Calculated properties

Calculations on CdMg3S4 (space group Amm2) with DFT (PBEsol) yield an electron band mass of 0.25 m0.

With DFT (r2SCAN), we obtain for In3Ga2AlP6 (space group Cm, #8) an electron band mass of 0.14 m0.

In experiments on InS (orthorhombic, Pnnm), the electron mass is 0.4 m_e. With rev-vdW-DF2, we obtain for InS (space group C2/m) an electron band mass of 0.26 m0.

Calculations on Pb3ZrTi2O9 (space group Pmm2) (+1% biaxial strain in the (001) plane) with DFT (r2SCAN) (remark: doubtful) yield an electron band mass of 1.21 m0.

With SCAN, we obtain for YInN2 (space group R-3m, #166) an electron band mass of 0.20 m0.

Calculations on a 2D sheet of GaTe (biaxial strain ε∥ = -1%) with r2SCAN+rVV10 yield an electron band mass of 0.28 m0.

Experiment gives Ga2O3 (alpha (corundum, rhombohedral), R-3c) an electron mass of 0.316 m_e (film, along c, infrared ellipsometry). Calculations on α-Ga2O3 (space group R-3c, #167) (+2% uniaxial strain parallel to [0001]) with DFT (PBEsol) yield an electron band mass of 0.22 m0.

Calculations on GeSiO4 (space group P2/c) (+2% biaxial strain in the (001) plane) with DFT (PBE) yield an electron band mass of 0.29 m0.

Measurements on SiO2 (amorphous) find an electron mass of 0.5 m_e (film, tunnelling effective mass, thermally grown thin oxide, Fowler-Nordheim tunnelling). With PBE+D3(BJ), we obtain for β-tridymite SiO2 (space group P63/mmc) (-1% biaxial strain in the (11-20) plane) an electron band mass of 1.06 m0.

With mBJ, we obtain for ScCu2InO4 (space group P-3m1) an electron band mass of 0.61 m0.

With PW91, we obtain for HgMg2S2Se (space group Imm2) an electron band mass of 0.18 m0.

With DFT (PBE), we obtain for Sr2ZrSnO6 (space group P4/mmm) an electron band mass of 0.32 m0.

With DFT (PBEsol), we obtain for CdCaF4 (space group Cmmm, #65) an electron band mass of 0.56 m0.

With DFT (PBE), we obtain for Ta2SnTiO8 (space group I-42m, #121) (remark: doubtful) an electron band mass of 1.09 m0.

Calculations on a 2D sheet of NaSbBr4 with DFT (LDA) yield an electron band mass of 0.44 m0.

With DFT (r2SCAN), we obtain for GeSi2O6 (space group C2, #5) (-0.75% uniaxial strain parallel to [001]) an electron band mass of 0.53 m0.

Calculations on a sheet of AlN with DFT (r2SCAN) yield an electron band mass of 0.53 m0.

Calculations on cubic HfO2 (space group Fm-3m, #225) with WC yield an electron band mass of 0.79 m0.

With DFT (PBE), we obtain for Pb3GaPO7 (space group P6_3mc, #186) an electron band mass of 0.60 m0.

Calculations on corundum-type Cr2O3 (+2.25% uniaxial strain parallel to [11-20]) with DFT (PBEsol) (remark: doubtful: the k-points may have missed a band edge, or a crossing of bands) yield an electron band mass of 1.76 m0.

Calculations on GaBP2 (space group P-4m2, #115) with DFT (PBEsol) (remark: doubtful: the gap is so narrow that the bands may be inverted) yield an electron band mass of 0.25 m0.

With r2SCAN+SOC, we obtain for Li7TaO6 (space group R3, #146) (remark: doubtful) an electron band mass of 2.93 m0.

Calculations on W2Mo2SSe7 (space group P3m1) with PBE+D3(BJ) yield an electron band mass of 0.56 m0.

Calculations on Bi2O2S (space group I4/mmm, #139) (keeping the Bi2O2Se lattice) with DFT (PBEsol) yield an electron band mass of 0.18 m0.

Calculations on 1T-HfS2 (space group P-3m1, #164) ((0001) plane strained biaxially by -3%) with DFT (PBE) yield an electron band mass of 0.41 m0.

With GFN1-xTB (tight binding), we obtain for a 2D sheet of WMoS4 (+2% in-plane uniaxial strain perpendicular to the shortest lattice vector, other dimensions fixed) an electron band mass of 0.47 m0.

Calculations on RbZn2BO3F2 (space group R32, #155) with SCAN yield an electron band mass of 0.52 m0.

With DFT (LDA), we obtain for GaAlAsSb (space group P3m1) (+1% biaxial strain in the (0001) plane) (remark: doubtful: the gap is so narrow that the bands may be inverted) an electron band mass of 0.14 m0.

Calculations on SnZnO2 (space group P4mm, #99) with LDA+U (remark: doubtful) yield an electron band mass of 0.33 m0.

Calculations on AlLuO3 (space group P3m1, #156) with DFT (PBE) yield an electron band mass of 0.36 m0.

With DFT (PBEsol), we obtain for YGaAl2N4 (space group P-42m) (-0.5% uniaxial strain along [001]) an electron band mass of 0.23 m0.

With GLLB-SC, we obtain for Bi2GaInS6 (space group P-6m2, #187) an electron band mass of 0.39 m0.